Computed values

- MgAuInSe$_{2}$ (space group P2$_{1}$/m): r2SCAN+rVV10 volume 22.4 Å3/atom
- MnCoNi$_{2}$Ge$_{2}$ (space group P3m1): r2SCAN meta-GGA volume 12.1 Å3/atom
- Mn$_{8}$Si (space group P2$_{1}$/m): r2SCAN meta-GGA volume 13.3 Å3/atom
- ScZr$_{8}$Co$_{9}$Ni$_{3}$Sn$_{9}$ (space group P31m): r2SCAN meta-GGA volume 17.6 Å3/atom
- Sn2SiO6 (space group P21212): r2SCAN+rVV10 volume 10.4 Å3/atom
- Hf$_{4}$VC$_{3}$As$_{2}$ (space group P$\bar{3}$m1): DFT (PBEsol) volume 14.0 Å3/atom
- IrZn$_{4}$C$_{3}$ (space group P$\bar{3}$m1): r2SCAN meta-GGA volume 13.4 Å3/atom
- CaZrSe$_{3}$ (space group P2$_{1}$/m): r2SCAN meta-GGA volume 28.1 Å3/atom
- SiSe$_{2}$ (space group P4$_{2}$/nmc): r2SCAN+rVV10 volume 24.5 Å3/atom [lab value: SiSe2 (Ibam): volume = 28.28 Å³/atom (diffraction)]
- MgTa (space group P4/nmm): r2SCAN meta-GGA volume 20.1 Å3/atom
- YCoTiI7 (space group P-1): r2SCAN+U+rVV10 volume 37.6 Å3/atom
- Na$_{4}$CdO$_{3}$ (space group Cc): r2SCAN+rVV10 volume 15.6 Å3/atom
- ordered In$_{0.5}$Ga$_{1.5}$S$_{3}$ (space group P$\bar{3}$1m): r2SCAN+rVV10 volume 19.7 Å3/atom
- TlFeO₂ (space group P2₁, monoclinic): r2SCAN+rVV10 volume 17.0 Å3/atom
- (H$_{3}$O)Fe$_{2}$O(AsF$_{5}$)(AsF$_{6}$)$_{3}$F$_{2}$ (space group C2/m): HSE06+D3 volume 14.3 Å3/atom
- MgMn$_{4}$Ge$_{3}$ (space group P4/nmm): r2SCAN meta-GGA volume 16.7 Å3/atom
- Mo$_{5}$P$_{3}$ (space group P6$_{3}$/mcm): r2SCAN+rVV10 volume 13.8 Å3/atom
- CuIn$_{2}$O$_{4}$ (space group Imma): r2SCAN+U volume 12.7 Å3/atom [lab value: CuIn2O4 (I4/mmm): volume = 13.51 Å³/atom (diffraction)]
- BiAlO$_{3}$ (space group P2$_{1}$2$_{1}$2$_{1}$): r2SCAN meta-GGA volume 15.0 Å3/atom
- NaAuHfO$_{3}$ (space group C2/m): r2SCAN meta-GGA volume 14.8 Å3/atom
- AlTi$_{2}$N$_{3}$ (space group R3m): r2SCAN meta-GGA volume 9.9 Å3/atom
- ordered Sn$_{0.25}$Si$_{0.75}$ (space group C2): r2SCAN meta-GGA volume 24.0 Å3/atom
- Pt$_{2}$SnVSe$_{6}$ (space group Pmn2$_{1}$): r2SCAN+rVV10 volume 21.8 Å3/atom
- Co4MnO8 (space group P21/c): HSE06 hybrid DFT volume 8.5 Å3/atom